{"formula": "SnBF₄I", "sg": "C2/m, no. 12", "xc": "r²SCAN+rVV10", "average volume per atom [A^3/atom]": 19.9}
{"formula": "CrTi₈Sb₂", "sg": "Immm, no. 71", "xc": "r2SCAN meta-GGA", "average volume per atom [A^3/atom]": 17.4}
{"formula": "IrRuBaP₂", "sg": "I4̄m2, no. 119", "xc": "r2SCAN meta-GGA", "average volume per atom [A^3/atom]": 20.0}
{"formula": "Ni₁₃Tm₄C₄", "sg": "Cmmm, no. 65", "xc": "r2SCAN meta-GGA", "average volume per atom [A^3/atom]": 12.4}
{"formula": "SnZn₄Au₃Sr₂", "sg": "P4̄m2, no. 115", "xc": "r2SCAN meta-GGA", "average volume per atom [A^3/atom]": 21.7}
{"formula": "Ni₂YLaGe₂", "sg": "P3̄m1, no. 164", "xc": "r2SCAN meta-GGA", "average volume per atom [A^3/atom]": 19.9}
{"formula": "Al₃Ga₂Ag", "sg": "C2/m, no. 12", "xc": "r2SCAN meta-GGA", "average volume per atom [A^3/atom]": 16.5}
{"formula": "RuNi₄Sc₅", "sg": "P4/mmm, no. 123", "xc": "r2SCAN meta-GGA", "average volume per atom [A^3/atom]": 15.8}
{"formula": "TaIr₂Si", "sg": "Cmcm, no. 63", "xc": "r2SCAN meta-GGA", "average volume per atom [A^3/atom]": 14.7}
{"formula": "C₄H₃N₃O₄", "sg": "P2₁/c, no. 14", "experimental value": "volume 10.31 Å³/atom (295 K, diffraction)", "xc": "r²SCAN+rVV10", "average volume per atom [A^3/atom]": 9.6}
{"formula": "Ga₄Zn₅Ag", "sg": "R3̄m, no. 166", "xc": "r2SCAN meta-GGA", "average volume per atom [A^3/atom]": 16.0}
{"formula": "Sn₂Ag₅Te₇", "sg": "C2, no. 5", "xc": "r²SCAN+rVV10", "average volume per atom [A^3/atom]": 32.4}